formula	symmetry	system	functional	remark	calculated band gap [eV]	experimental value
HfNbCoGe2	C2/m	-	DFT (LDA)	-	0.00	-
Sc₅PTe₄	Immm, no. 71	-	DFT-HSE06	-	0.00	-
WMoO6	P3m1	-	DFT-HSE06	-	3.03	-
ScCuMg₂S₄	Pmm2, no. 25	-	optB88-vdW	-	0.74	-
Al₇P₂AsSb₄	R3m, no. 160	-	MS1	-	0.92	-
Al₂Ir₃Ta	P4/mmm, no. 123	at 20 GPa	DFT-HSE06	-	0.00	-
C₆H₈Cl₆Cu₂N₄	P1̄, no. 2	-2.4% biaxial strain in the (001) plane	HSE06+D3(BJ)	not the ground state	2.50	-
Y4Sb3Bi	Cmmm	-	DFT-PBEsol	-	0.00	-
GaNb₄C₂	R3̄m, no. 166	-	HSEsol	-	0.00	-
InPS2Se2	P1	-	GW (G0W0 from r²SCAN)	-	3.09	-
C₁₀H₄Bi₂S₂	P2₁/c, no. 14	+1% biaxial strain in the (001) plane	HSE06+D3(BJ)	doubtful	0.42	-
GaBr₂ (gallium dibromide)	C2/m, no. 12	at 3 GPa	GW (G0W0 from r²SCAN)	-	4.32	-
Ba3HfMn2O9	P-3m1	+4.5% shear strain between [0001] and [11-20]	DFT-r2SCAN	doubtful	1.56	-
Sn₂Mo₁₅Se₁₉	R3̄c, no. 167	-3% biaxial strain in the (0001) plane, other dimensions held	CAM-B3LYP	-	2.39	-
PbScAuSe3	P21/m	on the lattice of BaScAuSe3	DFT-r2SCAN	-	0.00	-
rock-salt HgO	Fm-3m	at 8 GPa	DFT-HSE06	-	0.00	HgO (Pnma) at ambient pressure: band gap = 2.19 eV (powder, photoconductivity)